## BaAg₂Te₂ (space group Pnma)
r²SCAN results
enthalpy of formation: -0.93 eV per atom

## ZnAl₃Sb₄ (space group P4̄3m)
r²SCAN+rVV10 results
enthalpy of formation: -0.13 eV per atom

## CdClF (space group P4/nmm)
HSE06 results
enthalpy of formation: -1.68 eV per atom

## Ba₂Pd (space group P3̄m1)
anisotropic Eliashberg theory in PBEsol results
anisotropic Eliashberg Tc: 0.0 K

## K₂SbO₂(PO₄) (space group Pnma)
r²SCAN+rVV10 results
enthalpy of formation: -2.20 eV per atom

## ScZr (space group P-6m2)
r²SCAN results
maximum magnetic moment on an individual atom: 0.14 Bohr magnetons
μ0M: 0.07 T
Fermi-level spin polarization magnitude: 3 %
magnetic energy difference ΔE = E_other − EFM (lowest-energy other order): 4 meV per magnetic atom

## BaLa2Se4 (space group I-42d)
r²SCAN results
high-frequency dielectric constant: 7.45

## Bi₂O₃ (space group P3̄m1)
r²SCAN results
enthalpy of formation: -1.17 eV per atom
measured: Bi2O3 (P21/c): formation enthalpy -577 kJ/mol (298 K)

## Sr₄NiPdAg₂ (space group P6̄m2)
r²SCAN results
magnetic moment per atom: 0.00 Bohr magnetons per atom

## LiPdAs (space group F4̄3m)
r²SCAN results
atomic volume: 16.6 A^3/atom

## rutile ZnF₂, without spin polarization
r²SCAN results
atomic volume: 11.5 A^3/atom
measured: ZnF2 (P42/mnm): volume 11.55 Å³/atom (diffraction)

## Pb₂TiSnO₆ (space group I4mm)
r²SCAN, averaged at 300 K results
direction-averaged hole mass: 0.73 m₀

## NaMgAs (space group Pnma)
a calculation of effective masses (r²SCAN on HSE06+D3's structure, without spin-orbit coupling) results
direction-averaged hole mass: 0.73 m₀
m*_DOS,e: 0.15 m₀
minimum directional electron effective mass: 0.15 m₀
electron effective mass in the heaviest direction: 0.16 m₀
CB to CB+1 separation ΔE at the CBM k-point: 0.56 eV
hole density-of-states effective mass: 1.46 m₀

## Mg₂RhIr (space group Imm2)
PBE results
crystal density: 9.14 g/cc
decomposition energy ΔEd (compound minus competing phases): 112 meV atom⁻¹
cohesive energy: 4.29 eV per atom
density of states at the Fermi level: 0.47 per eV per atom

## Mo₂BC (space group Cmcm), compare: mixture
PBEsol results
V_PBEsol: 10.17 A^3/atom
formation energy calculated with the PBEsol functional: -0.338 eV per atom

## PbGeTe₂ (space group R3̄m)
r²SCAN+rVV10 results
magnetic moment per atom: 0.00 Bohr magnetons per atom

## CsAc(CO3)2 (space group C2/c)
r²SCAN results
crystal density: 4.76 g/cc
cohesive energy: 5.97 eV per atom

## SrCaZr₂O₆ (space group P2₁/m)
r²SCAN results
high-frequency dielectric constant: 4.26
lowest Γ-point optical vibrational wavenumber: 92 1/cm
maximum zone-center phonon frequency with LO-TO splitting: 778 1/cm
mean polar phonon frequency: 136 1/cm

## Cs2LiVO4 (space group Cmc21)
r²SCAN+rVV10 results
crystal density: 4.38 g/cc
decomposition energy ΔEd (compound minus competing phases): -27 meV atom⁻¹
cohesive energy: 4.93 eV per atom

## NiPtInSb (space group P3m1)
r²SCAN results
intrinsic (phonon-limited) resistivity along the easy transport direction at room temperature: 7.50 μΩ-cm

## TiClF3 (space group I4mm)
the Bethe-Salpeter equation (on r²SCAN's bands) results
BSE binding energy of the lowest singlet exciton: 2.091 eV
splitting between the lowest singlet and the lowest bright exciton: 1093 meV
total oscillator strength of the lowest bright exciton: 0.24 per nm³
polarization-maximized oscillator strength of the lowest bright excitonic transition: 0.4 per nm³
singlet–triplet exchange splitting of the lowest exciton: 143.2 meV

## NbWHSe4 (space group P-6m2)
HSE06 results
calculated direct band gap: 1.77 eV

## Zn₈Al (space group R3̄m)
linear response in r²SCAN results
EPC constant λ: 0.48

## YSn₃Sb₄ (space group Pm3̄m)
PBEsol results
crystal density: 6.70 g/cc
density of states at the Fermi level: 0.45 per eV per atom